Simulation summary

formula & symmetry & theory & elastic constant C33 [GPa] & elastic constant C44 [GPa] & elastic constant C66 [GPa] & expt. \\
\hline
fluorite CdF2 & Fm-3m & rVV10 & 172 & 19.9 & 19.9 & C44 = 21.8 GPa (cubic) \\
Mg10Si3O14(OH)4 & Pnn2 & r2SCAN0 & 308 & 98.1 & 98.3 & - \\
pyrite-type PtSb2 & - & PBE+D3 & 233 & 49.1 & 49.1 & C44 = 59 GPa (pyrite, single crystal, 298 K, ultrasonic pulse-echo) \\
Bi4Si3O12 & I-43d & rev-vdW-DF2 & 143 & 49.4 & 49.4 & - \\
TbB4 & P4/mbm & PBE+D3 & 453 & 121 & 137 & - \\
CoF2 & P42/mnm & PBE+U & 182 & 35.0 & 77.2 & - \\
CeAl2 & Fd-3m & AM05 & 173 & 43.3 & 43.3 & - \\
TbPO4 & I41/amd & BLYP & 336 & 65.3 & 18.0 & - \\
UO2 & Fm-3m & B3LYP & 376 & 62.3 & 62.3 & C44 = 64.1 GPa (fluorite, single crystal) \\
bcc Fe & Im-3m & r2SCAN+D3 & 232 & 102 & 102 & C44 = 118 GPa (cubic, single crystal, 298 K, adiabatic) \\
hexagonal InN & - & AM05 & 220 & 49.3 & 55.9 & InN (P63mc): C33 = 265 GPa (film, grazing-incidence inelastic x-ray scattering), C44 = 55 GPa (film, grazing-incidence inelastic x-ray scattering), C66 = 58 GPa (film, grazing-incidence inelastic x-ray scattering) \\
CaMgSi2O6 diopside & - & DFT (PBEsol) & 258 & 75.3 & 70.4 & - \\
cubic NbC & - & revPBE & 642 & 168 & 168 & C44 = 150 GPa (rock salt, single crystal) \\
cubic Hf3N4 & I-43d & PBE+D3 & 438 & 132 & 132 & - \\
gamma-CuBr & - & r2SCAN+D3 & 60.6 & 16.5 & 16.5 & C44 = 14.7 GPa \\
Cs2W3O9(TeO3) & P63 & r2SCAN+D3 & 55.3 & 22.4 & 49.4 & - \\
A15 V3Ge & Pm-3n & optB88-vdW & 236 & 42.1 & 42.1 & C44 = 69.55 GPa (A15, single crystal, 298 K) \\
cubic ZnSe & - & MS2 & 90.7 & 40.3 & 40.3 & C44 = 44.05 GPa (cubic, single crystal, 298 K, constant E) \\
HgTe & F-43m & AM05 & 50.3 & 21.9 & 21.9 & C44 = 20.4 GPa (single crystal, 290 K) \\
ZrB12 & Fm-3m & optB88-vdW & 436 & 250 & 250 & C44 = 265 GPa (low-temperature measurement) \\
euclase (BeAlSiO4(OH)) & - & DFT (PBEsol) & 304 & 99.7 & 77.2 & - \\
half-Heusler ZrCoSb & - & DFT (PBEsol) & 294 & 73.0 & 73.0 & - \\
calcite-type CdCO3 & - & optB88-vdW & 99.5 & 34.4 & 44.0 & - \\
mullite-type PbAlO(BO3) & - & revPBE & 113 & 67.6 & 48.5 & - \\